Simulation summary

Calculations on orthorhombic NiZrSi3 (space group Cmmm, No. 65) with PBEsol yield an average volume per atom of 14.8 Å³/atom.
Calculations on orthorhombic Ni2PtCo3W2 (space group Pmm2, No. 25) (-0.75% uniaxial strain along [001]) with PBEsol yield an average volume per atom of 12.0 Å³/atom.
With r2SCAN, we obtain for tetragonal TiZnCu2S4 (space group I-4, No. 82) an average volume per atom of 18.8 Å³/atom.
Calculations on DyHO2 (space group P21/m) with r2SCAN yield an average volume per atom of 11.1 Å³/atom.
With PBEsol, we obtain for CuAsN2 (space group P1) an average volume per atom of 11.6 Å³/atom.
With r2SCAN, we obtain for Tb2O2S (space group I4/mmm) an average volume per atom of 16.9 Å³/atom.
Calculations on tetragonal CuAg2NTe4 (space group P-42c, No. 112) with r2SCAN yield an average volume per atom of 25.4 Å³/atom.
With rVV10, we obtain for monoclinic C8H4N2S2 (space group P2_1/c, No. 14) an average volume per atom of 11.5 Å³/atom. In the lab, C8H4N2S2 (P21/c) shows a volume of 11.69 Å³/atom (153 K, diffraction).
Calculations on tetragonal NbLi3O4 (space group I4/mmm, No. 139) with PBEsol yield an average volume per atom of 8.9 Å³/atom. When NbLi3O4 (C2/m) is measured, the volume is 9.48 Å³/atom (300 K, diffraction).
Calculations on orthorhombic LaSeO (space group Cmce, No. 64) with r2SCAN yield an average volume per atom of 21.0 Å³/atom.
Calculations on tetragonal CdPb3SSe3 (space group P4mm, No. 99) (+1% biaxial strain in the (001) plane) with WC yield an average volume per atom of 27.3 Å³/atom.
With r2SCAN, we obtain for orthorhombic TaC (space group Cmcm, No. 63) an average volume per atom of 12.3 Å³/atom. Experimentally, TaC (Fm-3m) has a volume of 11.04 Å³/atom (diffraction).